First-principles data

We ran DFT-PBEsol on MgCdZnWO6 in R3 and found that its mean atomic volume is 11 Å3/atom.
We ran PET-OMAD-S (machine-learned potential) on InGaAsP in I212121 and found that its mean atomic volume is 24 Å3/atom.
When WPt3Cu2 in P4/mmm is calculated with DFT-PBEsol, the mean atomic volume is 14 Å3/atom.
When LiSr2NS in P4/mmm is calculated with DFT-PBEsol, the mean atomic volume is 20 Å3/atom.
When AgBC4N4 (silver tetracyanoborate) in P-43m (uniaxial strain ∥ [111]: +1.5%) is calculated with DFT-PBEsol, the mean atomic volume is 18 Å3/atom.
We ran r²SCAN-L on Nb2PdSi2 in Immm and found that its mean atomic volume is 15 Å3/atom.
We ran DFT-PBEsol on CrP2 (chromium diphosphide) in P63/mmc and found that its mean atomic volume is 14 Å3/atom.
Measurements on unstrained MgAl2O4 (Fd-3m) find a volume of 9.87 Å³/atom (diffraction). We ran DFT-r2SCAN on MgAl2O4 (magnesium aluminate) in Cmcm (uniaxial strain ∥ [001]: -0.5%) and found that its mean atomic volume is 8 Å3/atom.
When BaSr4N2O2 in C2/m is calculated with MACE-MPA-0 (machine-learned potential), the mean atomic volume is 22 Å3/atom.
As measured, TiS3 (P21/m) has a volume of 18.12 Å³/atom (293 K, diffraction). We ran GFN1-xTB (tight binding) on TiS3 in Cmcm (remark: doubtful: it relaxed to a cell whose proportions differ from the given one's by over 8%) and found that its mean atomic volume is 16 Å3/atom.
When Hf2CrN in P63/mmc is calculated with DFT (LDA) (remark: not the ground state), the mean atomic volume is 14 Å3/atom.
We ran LAK on ScZrN2 in P4/mmm (uniaxial strain ∥ [110]: -1.5%) and found that its mean atomic volume is 12 Å3/atom.
We ran DFT-HSE06 on Ca3TaO4 in P2/c and found that its mean atomic volume is 13 Å3/atom.
When TaSi in Pnma is calculated with HSEsol+SOC, the mean atomic volume is 15 Å3/atom.
We ran rev-vdW-DF2 on Ru4Zr3Ge in Im-3m and found that its mean atomic volume is 16 Å3/atom.
We ran DFT-r2SCAN on In2GaPAs2 in P3m1 and found that its mean atomic volume is 26 Å3/atom.